According to DFT-PBEsol, KAuF6 (R-3m) has a ρ_calc of 4.714 g/cm3, a lattice parameter a of 7.660 Å and a lattice constant c of 7.280 Å. In experiments on KAuF6 (R-3m), a = 7.496, c = 7.315 Å (single crystal, single-crystal X-ray diffraction).

At the DFT-PBEsol level, cubic CoCuIn₂ (Fm3̄m) shows a ρ_calc of 9.540 g/cm3, a mean NN distance of 2.710 Å, a lattice parameter a of 6.259 Å and an In-site bond length averaged over the 8 nearest neighbours of 2.710 Å.

According to DFT-PBEsol, cubic ordered Cd₀.₇₅Hg₀.₂₅Te (P4̄3m) has a ρ_calc of 6.343 g/cm3, a mean NN distance of 2.813 Å, a lattice parameter a of 6.499 Å, a mean interatomic distance between cadmium and its 4 nearest neighbouring atoms of 2.811 Å and a mean interatomic distance between mercury and its 4 nearest neighbouring atoms of 2.821 Å.

At the DFT-PBEsol level, Ni2RuAl3 (P-3m1) shows a ρ_calc of 6.754 g/cm3, a mean NN distance of 2.500 Å, a lattice parameter a of 4.104 Å, a lattice constant c of 5.047 Å, a mean interatomic distance between ruthenium and its 8 nearest neighbouring atoms of 2.528 Å and a mean interatomic distance between nickel and its 8 nearest neighbouring atoms of 2.512 Å.

According to DFT-PBEsol, Pd (Fm-3m) (-1% biaxial strain in the (001) plane) has a ρ_calc of 12.20 g/cm3, a mean NN distance of 2.714 Å, a smallest first-neighbour distance of palladium of 2.714 Å, a maximum first-shell bond length around palladium of 2.748 Å and an out-of-plane strain ε⊥ for the (001) orientation of 1.495 %. When unstrained Pd (Fm-3m) is measured, the density is 12.02 g/cm³ (wrought metal).

At the DFT-PBEsol level, tetragonal InYAl₂N₄ (I4̄) shows a ρ_calc of 4.942 g/cm3, a mean NN distance of 1.981 Å, a lattice parameter a of 4.829 Å, a lattice constant c of 9.041 Å and an Y-site bond length averaged over the 4 nearest neighbours of 2.232 Å.

At the DFT-PBEsol level, HfWMoC3 (P3m1) shows a ρ_calc of 12.70 g/cm3, a mean NN distance of 2.189 Å, a lattice parameter a of 3.118 Å, a lattice constant c of 7.678 Å and a Mo-site bond length averaged over the 6 nearest neighbours of 2.190 Å.

At the DFT-PBEsol level, rhombohedral Sr₃Ga₃SiGe₂H₃ (R3) shows a ρ_calc of 4.871 g/cm3, a lattice parameter a of 7.244 Å, a lattice constant c of 14.59 Å, a mean interatomic distance between germanium and its 3 nearest neighbouring atoms of 2.493 Å and a mean interatomic distance between silicon and its 3 nearest neighbouring atoms of 2.446 Å.

At the DFT-PBEsol level, hexagonal ZrRuNb₂N₄ (P6̄m2) shows a ρ_calc of 8.501 g/cm3, a mean NN distance of 2.184 Å, a lattice parameter a of 3.033 Å, a lattice constant c of 10.64 Å and a Ru-site bond length averaged over the 6 nearest neighbours of 2.185 Å.

According to DFT-PBEsol, GaSb (biaxially strained by +2% in the (001) plane) has a ρ_calc of 5.465 g/cm3, a mean NN distance of 2.664 Å, a smallest first-neighbour distance of gallium of 2.664 Å, a maximum first-shell bond length around gallium of 2.664 Å and an out-of-plane strain ε⊥ for the (001) orientation of -1.872 %. In experiments on unstrained GaSb (F-43m), the density is 5.619 g/cm³ (single crystal, 293 K).

According to DFT-PBEsol, half-Heusler HfPtGe (uniaxial strain ε = +1.6% along [001]) has a ρ_calc of 12.92 g/cm3, a mean NN distance of 2.651 Å, a smallest first-neighbour distance of platinum of 2.651 Å, a maximum first-shell bond length around platinum of 2.651 Å and a strain averaged over the two transverse directions of -0.584 %.

At the DFT-PBEsol level, ZrCd2Al (Fm-3m) shows a ρ_calc of 7.268 g/cm3, a mean NN distance of 2.942 Å, a lattice parameter a of 6.793 Å and a Cd-site bond length averaged over the 8 nearest neighbours of 2.942 Å.

According to DFT-PBEsol, rhombohedral RbBiS₂ (R3̄m) has a ρ_calc of 5.309 g/cm3, a mean NN distance of 2.951 Å, a lattice parameter a of 4.122 Å, a lattice constant c of 22.87 Å and a Bi-site bond length averaged over the 6 nearest neighbours of 2.842 Å.

According to DFT (r2SCAN), Ru4TiAl3 (Im-3m) has a ρ_calc of 8.163 g/cm3, a mean NN distance of 2.602 Å, a lattice parameter a of 6.008 Å, a mean interatomic distance between aluminum and its 8 nearest neighbouring atoms of 2.602 Å and a mean interatomic distance between titanium and its 8 nearest neighbouring atoms of 2.602 Å.

According to DFT-PBEsol, full-Heusler HfNi₂Sn has a ρ_calc of 11.59 g/cm3, a mean NN distance of 2.682 Å, a lattice parameter a of 6.193 Å and a Hf-site bond length averaged over the 8 nearest neighbours of 2.682 Å. Experimentally, HfNi2Sn (Fm-3m) has a density of 11.35 g/cm³ (AlCu2Mn type, powder, X-ray density) and a = 6.24 Å (diffraction).

According to DFT-PBEsol, cubic perovskite CsHgF3 (Pm-3m) has a ρ_calc of 6.754 g/cm3, a mean NN distance of 2.479 Å, a lattice parameter a of 4.579 Å and a Hg-site bond length averaged over the 6 nearest neighbours of 2.290 Å. As measured, it has a = 4.57 Å (diffraction).

At the DFT-PBEsol level, cubic TiNbMo₂ (Fm3̄m) shows a ρ_calc of 8.747 g/cm3, a mean NN distance of 2.737 Å, a lattice parameter a of 6.322 Å and a Ti-site bond length averaged over the 8 nearest neighbours of 2.737 Å.

At the DFT-PBEsol level, cubic Mo₃Al (Pm3̄m) shows a ρ_calc of 8.629 g/cm3, a mean NN distance of 2.777 Å, a lattice parameter a of 3.928 Å and an Al-site bond length averaged over the 12 nearest neighbours of 2.777 Å. When Mo3Al (Pm-3n) is measured, the density is 8.619 g/cm³ (X-ray).

At the DFT-PBEsol level, hcp Ag (P63/mmc) (started as hcp) shows a ρ_calc of 10.73 g/cm3, a mean NN distance of 2.868 Å, a lattice parameter a of 2.870 Å, a lattice constant c of 4.681 Å and a minimum distance from Ag to any other atom of 2.868 Å. As measured, it has a = 2.93, c = 4.79 Å (diffraction). As measured, Ag (phase not stated) has a density of 10.5 g/cm³ (293 K, cubic).

According to DFT-PBEsol, cubic TaTiRh₆ (Fm3̄m) has a ρ_calc of 12.57 g/cm3, a mean NN distance of 2.704 Å, a lattice parameter a of 7.648 Å, a mean interatomic distance between titanium and its 12 nearest neighbouring atoms of 2.704 Å and a mean interatomic distance between tantalum and its 12 nearest neighbouring atoms of 2.704 Å.

At the DFT-PBEsol level, ilmenite-type MgSnO₃ shows a ρ_calc of 5.592 g/cm3, a mean NN distance of 2.045 Å, a lattice parameter a of 5.279 Å, a lattice constant c of 14.10 Å and a Sn-site bond length averaged over the 6 nearest neighbours of 2.090 Å. As measured, it has a = 5.25, c = 14.09 Å (ilmenite, X-ray diffraction).

According to DFT-PBEsol, LiI (P63/mmc) has a ρ_calc of 4.346 g/cm3, a mean NN distance of 2.946 Å, a lattice parameter a of 4.154 Å, a lattice constant c of 6.844 Å and a minimum distance from Li to any other atom of 2.946 Å. In the lab, LiI (P63/mmc) shows a = 4.48 Å (hexagonal). In the lab, LiI (cubic, Fm-3m) shows a density of 4.076 g/cm³.

According to DFT-PBEsol, Li8PbO6 (R-3) has a ρ_calc of 4.305 g/cm3, a mean NN distance of 1.930 Å, a lattice parameter a of 5.535 Å, a lattice constant c of 15.64 Å and a Pb-site bond length averaged over the 6 nearest neighbours of 2.199 Å. When Li8PbO6 (R-3) is measured, a = 5.543, c = 15.63 Å (diffraction).

According to DFT-PBEsol, rhombohedral BAlN₂ (R3m) has a ρ_calc of 3.333 g/cm3, a mean NN distance of 1.642 Å, a lattice parameter a of 2.847 Å, a lattice constant c of 14.01 Å and a B-site bond length averaged over the 4 nearest neighbours of 1.674 Å.

According to DFT-PBEsol, trigonal SrZn₂N₂ (P3̄m1) has a ρ_calc of 6.175 g/cm3, a mean NN distance of 2.220 Å, a lattice parameter a of 3.513 Å, a lattice constant c of 6.199 Å and a N-site bond length averaged over the 4 nearest neighbours of 2.133 Å.

According to DFT (r2SCAN), rhombohedral K₄CdP₂ (R3̄m) has a ρ_calc of 2.174 g/cm3, a mean NN distance of 2.915 Å, a lattice parameter a of 5.682 Å, a lattice constant c of 27.10 Å and an average first-shell bond length around the P site of 2.397 Å. In experiments on it, a = 5.681 Å (single crystal, single-crystal X-ray diffraction).

According to DFT-PBEsol, rock salt NbC (biaxially strained by +1.6% in the (001) plane) has a ρ_calc of 7.710 g/cm3, a mean NN distance of 2.211 Å, a smallest first-neighbour distance of niobium of 2.211 Å, a maximum first-shell bond length around niobium of 2.261 Å and an out-of-plane strain ε⊥ for the (001) orientation of -0.635 %. In experiments on unstrained NbC (Fm-3m), the density is 7.8 g/cm³ (298 K).

At the DFT-PBEsol level, trigonal ZrTa₂C₃ (P3̄m1) shows a ρ_calc of 11.81 g/cm3, a mean NN distance of 2.239 Å, a lattice parameter a of 3.186 Å, a lattice constant c of 7.824 Å and a Zr-site bond length averaged over the 6 nearest neighbours of 2.310 Å.

According to DFT-PBEsol, cubic PbSn₂ (Fm3̄m) has a ρ_calc of 7.515 g/cm3, a mean NN distance of 3.172 Å, a lattice parameter a of 7.325 Å and a Pb-site bond length averaged over the 8 nearest neighbours of 3.172 Å.

At the DFT (r2SCAN) level, trigonal Ta₃TiC₂ (P3m1) shows a ρ_calc of 12.49 g/cm3, a mean NN distance of 2.173 Å, a lattice parameter a of 3.095 Å, a lattice constant c of 9.854 Å and a Ti-site bond length averaged over the 3 nearest neighbours of 2.153 Å.

According to DFT-PBEsol, W2IrAg (Pmm2) has a ρ_calc of 18.29 g/cm3, a mean NN distance of 2.753 Å, a lattice parameter a of 2.755 Å, a unit cell dimension b of 4.486 Å, a lattice constant c of 4.904 Å and an Ag-site bond length averaged over the 12 nearest neighbours of 2.780 Å.

According to DFT-PBEsol, D022 HfAl₃ has a ρ_calc of 6.370 g/cm3, a mean NN distance of 2.768 Å, a lattice parameter a of 3.914 Å, a lattice constant c of 8.828 Å and a Hf-site bond length averaged over the 12 nearest neighbours of 2.889 Å. In experiments on it, a = 3.893, c = 8.925 Å (D022).